First-principles data

## Sr2ZnGa3Al4 intermetallic (P-4m2)
AM05 results
N(E) within ~0.2 eV of EF: 0.198 states/eV per atom

## C49 TiSi2, uniaxial strain ε = +4.5% along [001]
PET-OMat-S (machine-learned potential) results
average volume per atom: 14.7 Å3/atom
observed: unstrained TiSi2 (Fddd): volume 14.14 Å³/atom (diffraction)